Pd2LaSr in P4/mmm
functional: PET-MAD-S 1.6 (machine-learned potential)
Hill shear modulus: 17.93 GPa
E_Hill: 48.21 GPa
C11: 88.61 GPa
C12: 37.35 GPa
C13: 28.63 GPa
C33: 97.77 GPa

TiZr3C in Pm-3m
functional: SevenNet-l3i5 (machine-learned potential)
Hill shear modulus: 43.79 GPa
E_Hill: 118.8 GPa
C11: 245.6 GPa
C12: 84.02 GPa
C44: 28.33 GPa
Hill-averaged Poisson ratio: 0.356

ZrLi2Cs2Se4 in C222
functional: PET-OMAD-S (machine-learned potential)
Hill shear modulus: 10.35 GPa
E_Hill: 25.62 GPa
Hill-averaged Poisson ratio: 0.237
longitudinal acoustic velocity (polycrystalline average): 2.703 km/s
aggregate shear-wave velocity VS: 1.587 km/s
Debye temperature from elastic wave velocities: 167.0 K

Cd5STe2Se2 in P1
functional: Stillinger-Weber (force field)
Hill shear modulus: 26.85 GPa
E_Hill: 68.25 GPa
Γ-point frequency of the computational cell's topmost phonon branch: 339.8 cm^-1
ΔE_mix vs. I-4 Cd5STe4 and I-4 Cd5SSe4: 8.539 meV per atom
Hill-averaged Poisson ratio: 0.271
longitudinal acoustic velocity (polycrystalline average): 3.878 km/s

InBiLaS4Cl in Cm
functional: MACE-MPA-0+D3(BJ) (machine-learned potential)
Hill shear modulus: 30.64 GPa
E_Hill: 77.74 GPa
Γ-point frequency of the computational cell's topmost phonon branch: 290.4 cm^-1
Hill-averaged Poisson ratio: 0.269
longitudinal acoustic velocity (polycrystalline average): 4.123 km/s
aggregate shear-wave velocity VS: 2.319 km/s

Cd3MnO4 in Pmmm
functional: MACE-MPA-0 (machine-learned potential)
remark: not the ground state
Hill shear modulus: 46.95 GPa
E_Hill: 126.2 GPa
Hill-averaged Poisson ratio: 0.344
longitudinal acoustic velocity (polycrystalline average): 5.237 km/s
aggregate shear-wave velocity VS: 2.553 km/s
Debye temperature from elastic wave velocities: 361.8 K

GaCuSTe in I2_12_12_1
functional: PET-OMAD-S (machine-learned potential)
Hill shear modulus: 27.69 GPa
E_Hill: 72.68 GPa
Hill-averaged Poisson ratio: 0.312
longitudinal acoustic velocity (polycrystalline average): 4.314 km/s
aggregate shear-wave velocity VS: 2.254 km/s
Debye temperature from elastic wave velocities: 266.7 K

Y5LaN6 in C2/m
functional: PET-MAD-S 1.6 (machine-learned potential)
Hill shear modulus: 107.5 GPa
E_Hill: 258.0 GPa
Hill-averaged Poisson ratio: 0.200
longitudinal acoustic velocity (polycrystalline average): 6.896 km/s
aggregate shear-wave velocity VS: 4.224 km/s
Debye temperature from elastic wave velocities: 558.8 K

Ir4Fe in I4/m
functional: PET-OMat-S (machine-learned potential)
remark: not the ground state
Hill shear modulus: 194.0 GPa
E_Hill: 454.7 GPa
C11: 458.6 GPa
C12: 115.3 GPa
C13: 137.9 GPa
C33: 384.2 GPa

CdK4As2 in R-3m
functional: PET-OMAD-S (machine-learned potential)
Hill shear modulus: 7.18 GPa
E_Hill: 18.56 GPa
C11: 26.13 GPa
C12: 8.45 GPa
C13: 7.78 GPa
C33: 34.91 GPa

InSrNaF6 in P312
functional: PET-MAD-S 1.6 (machine-learned potential)
Hill shear modulus: 20.05 GPa
E_Hill: 53.39 GPa
C11: 78.30 GPa
C12: 45.20 GPa
C13: 43.92 GPa
C33: 58.38 GPa

ordered Rb2PdSe0.5S1.5 in Cm
functional: GGA-PBEsol
Hill shear modulus: 16.53 GPa
E_Hill: 42.62 GPa
Γ-point frequency of the computational cell's topmost phonon branch: 314.0 cm^-1
ΔE_mix vs. Immm Rb2PdS2 and Immm Rb2PdSe2: 3.925 meV per atom
Hill-averaged Poisson ratio: 0.290
longitudinal acoustic velocity (polycrystalline average): 3.484 km/s

AlN
functional: r²SCAN
Hill shear modulus: 133.8 GPa
E_Hill: 331.8 GPa
C11: 412.2 GPa
C12: 139.7 GPa
C13: 105.6 GPa
experiment: shear modulus 130 GPa, Young's modulus 300 GPa (wurtzite, ceramic), C11 410 GPa, C12 149 GPa, C13 100 GPa

Rb2GeSeTe in P2_1/m
functional: PET-OMat-S (machine-learned potential)
Hill shear modulus: 3.23 GPa
E_Hill: 8.76 GPa
Hill-averaged Poisson ratio: 0.356
longitudinal acoustic velocity (polycrystalline average): 2.021 km/s
aggregate shear-wave velocity VS: 0.954 km/s
Debye temperature from elastic wave velocities: 91.87 K

rock-salt BaO in Fm-3m
functional: r²SCAN
Hill shear modulus: 37.39 GPa
E_Hill: 96.41 GPa
total-energy difference E − E_P63/mmc: -15.40 meV per atom
Hill-averaged Poisson ratio: 0.289
longitudinal acoustic velocity (polycrystalline average): 4.591 km/s
experiment: shear modulus 35.4 GPa, Poisson's ratio 0.297 (rock salt, 298 K, adiabatic, Hill average of single-crystal constants, ultrasonic pulse), longitudinal speed of sound 4.523 km/s (rock salt, 298 K, adiabatic, Hill average of single-crystal constants, ultrasonic pulse)

ordered Sn0.25Si1.25Ge0.5C in P3m1
functional: SevenNet-0 (machine-learned potential)
Hill shear modulus: 48.94 GPa
E_Hill: 129.5 GPa
C11: 189.8 GPa
C12: 79.67 GPa
C13: 86.00 GPa
C33: 216.4 GPa

Ge5SiN8 in R-3m
functional: PET-MAD-S 1.6 (machine-learned potential)
Hill shear modulus: 181.5 GPa
E_Hill: 436.3 GPa
C11: 529.8 GPa
C12: 127.3 GPa
C13: 79.03 GPa
C33: 566.1 GPa

CuAg2Mg in I4/mmm
functional: PET-OMAD-S (machine-learned potential)
Hill shear modulus: 36.28 GPa
E_Hill: 96.34 GPa
C11: 123.8 GPa
C12: 77.89 GPa
C13: 80.63 GPa
C33: 112.9 GPa

ordered In0.4Al0.6As0.4Sb0.6 in R3m
functional: SevenNet-0 (machine-learned potential)
Hill shear modulus: 16.92 GPa
E_Hill: 45.26 GPa
C11: 69.90 GPa
C12: 35.25 GPa
C13: 33.35 GPa
C33: 72.92 GPa

ordered Sr0.5Ca0.5AuAl in P-3m1
functional: SevenNet-0 (machine-learned potential)
Hill shear modulus: 16.29 GPa
E_Hill: 43.71 GPa
C11: 90.06 GPa
C12: 51.87 GPa
C13: 34.49 GPa
C33: 41.68 GPa

ordered Ga0.75In0.25As0.5Sb0.5 in Pmm2
functional: GGA-PBEsol
Hill shear modulus: 28.92 GPa
E_Hill: 73.89 GPa
Hill-averaged Poisson ratio: 0.277
empirically estimated Vickers hardness: 4.368 GPa
longitudinal acoustic velocity (polycrystalline average): 4.126 km/s
aggregate shear-wave velocity VS: 2.291 km/s

YSi2TaO8 in I-4m2
functional: MACE-MPA-0 (machine-learned potential)
Hill shear modulus: 85.98 GPa
E_Hill: 224.8 GPa
C11: 352.9 GPa
C12: 68.91 GPa
C13: 122.8 GPa
C33: 438.3 GPa

KRbO in R-3m
functional: PET-OMat-S (machine-learned potential)
remark: doubtful: it relaxed to a cell whose proportions differ from the given one's by over 8%
Hill shear modulus: 8.06 GPa
E_Hill: 20.58 GPa
C11: 38.52 GPa
C12: 12.84 GPa
C13: 15.91 GPa
C33: 12.52 GPa

Ta3CuAl2 in P2/m
functional: PET-OMat-S (machine-learned potential)
Hill shear modulus: 52.32 GPa
E_Hill: 141.3 GPa
Hill-averaged Poisson ratio: 0.351
longitudinal acoustic velocity (polycrystalline average): 4.497 km/s
aggregate shear-wave velocity VS: 2.156 km/s
Debye temperature from elastic wave velocities: 285.1 K

BTeF in Amm2
functional: PET-MAD-S 1.6+D3(BJ) (machine-learned potential)
Hill shear modulus: 7.85 GPa
E_Hill: 20.25 GPa
Hill-averaged Poisson ratio: 0.289

CsGaTe2 in C2
functional: PET-OMAD-S (machine-learned potential)
Hill shear modulus: 3.17 GPa
E_Hill: 8.37 GPa
Hill-averaged Poisson ratio: 0.320
longitudinal acoustic velocity (polycrystalline average): 1.680 km/s
aggregate shear-wave velocity VS: 0.865 km/s
Debye temperature from elastic wave velocities: 81.20 K

RhNaCs2I4Br2 in C2/m
functional: MACE-MPA-0+D3(BJ) (machine-learned potential)
Hill shear modulus: 5.45 GPa
E_Hill: 13.75 GPa
Hill-averaged Poisson ratio: 0.262
longitudinal acoustic velocity (polycrystalline average): 1.908 km/s
aggregate shear-wave velocity VS: 1.083 km/s
Debye temperature from elastic wave velocities: 106.8 K

ordered InP0.25As0.25Sb0.5 in I-4
functional: GGA-PBEsol
Hill shear modulus: 24.26 GPa
E_Hill: 62.81 GPa
C11: 72.57 GPa
C12: 39.96 GPa
C13: 40.35 GPa
C33: 71.40 GPa

Al2CuNi in Fm-3m
functional: PET-OMat-S (machine-learned potential)
Hill shear modulus: 56.26 GPa
E_Hill: 148.9 GPa
C11: 170.3 GPa
C12: 125.3 GPa
C44: 102.0 GPa
Hill-averaged Poisson ratio: 0.323

Tl2Ga2AlN5 in R3m
functional: PET-OMAD-S (machine-learned potential)
Hill shear modulus: 61.49 GPa
E_Hill: 161.4 GPa
C11: 233.3 GPa
C12: 93.17 GPa
C13: 83.21 GPa
C33: 314.5 GPa

SnAl2MgAs4 in I-42m
functional: PBE0
Hill shear modulus: 33.53 GPa
E_Hill: 85.79 GPa
C11: 94.26 GPa
C12: 49.81 GPa
C13: 49.83 GPa
C33: 95.87 GPa

Co4Al2InGe in Pmmm
functional: PET-OMat-S (machine-learned potential)
Hill shear modulus: 58.52 GPa
E_Hill: 155.9 GPa
Γ-point frequency of the computational cell's topmost phonon branch: 312.0 cm^-1
ΔE_mix vs. Pmmm Co4Al3Ge and Pmmm Co4In3Ge: 36.56 meV per atom
Hill-averaged Poisson ratio: 0.332
longitudinal acoustic velocity (polycrystalline average): 5.468 km/s